First-principles data

cubic NaSbF6 (Fm-3m), at 5 GPa | r2SCAN meta-GGA | a-axis lattice constant: 7.961 Å | density ρ: 3.406 g/cm³ | mean NN distance: 1.904 Å | smallest first-neighbour distance of antimony: 1.876 Å | longest center-to-vertex distance in the Sb coordination polyhedron: 1.876 Å | volume strain εV: -10.90 %; vs experimental value: NaSbF6 (cubic, Fm-3m) at ambient pressure: a = 8.201 Å (single crystal)
AuGa2 (Fm-3m), +3% uniaxial strain along [001] | GGA-PBEsol | electronic DOS in a window of about ±0.2 eV centered on the Fermi energy: 0.310 states/eV per atom | mean magnitude of the group velocity on the Fermi surface: 11.04 10⁵ m/s | unscreened plasma energy averaged over polarisation directions: 7.665 eV | bare in-plane plasma frequency ωp,ab: 7.521 eV | Drude plasma energy ħω_p along the c axis: 7.947 eV | product of resistivity and electron mean free path, averaged over directions: 10.19 10⁻¹⁶ Ω m²
cubic ZnTe | PBE+D3 | average volume per atom: 28.9 A^3/atom; vs experimental value: volume = 28.22 Å³/atom (diffraction)
AuIn2 (Fm-3m), +1% uniaxial strain along [110] | GGA-PBEsol | bulk resistivity at room temperature: 7.7 μΩ-cm; vs experimental value: unstrained AuIn2 (Fm-3m): resistivity = 6.3 μΩ cm (273 K)
tetragonal GaAl2P3 (I-4m2), +1.6% strain applied along the [001] axis | GFN1-xTB (tight binding) | energy difference ΔE with respect to the unstrained lattice: 1.176 meV atom⁻¹ | uniaxial stress (tension positive): 1.103 GPa
hexagonal IrPt (P-6m2) | GGA-PBEsol | density ρ: 22.00 g/cm³ | mean NN distance: 2.741 Å | a-axis lattice constant: 2.741 Å | cell length c: 4.494 Å | average Pt-site bond length (12 nearest neighbors): 2.744 Å
rock-salt MgSe | PW91 | calculated band-gap energy: 1.85 eV; vs experimental value: MgSe (zincblende, F-43m): band gap = 4.0 eV
rhombohedral GaAlO3 (R3m), under biaxial strain of -1% in the (0001) plane | PBE+D3(BJ) | incompressibility: 107 GPa
CaCN2 (R-3m), +3% uniaxial strain along [0001] | GGA-PBEsol | energy difference ΔE with respect to the unstrained lattice: 6.826 meV atom⁻¹ | uniaxial stress (tension positive): 5.303 GPa
trigonal TiW2 (P-3m1) | GGA-PBEsol | Debye temperature from elastic constants: 326.0 K
orthorhombic CsO (Immm) | GGA-PBEsol (remark: without LO-TO splitting) | ω_max(Γ): 837 cm⁻¹; vs experimental value: highest zone-centre phonon = 742 cm⁻¹ (by Raman scattering)
ZrTaC2 (P4/mmm), 1 + 1 superlattice | r2SCAN meta-GGA | average volume per atom: 12.0 A^3/atom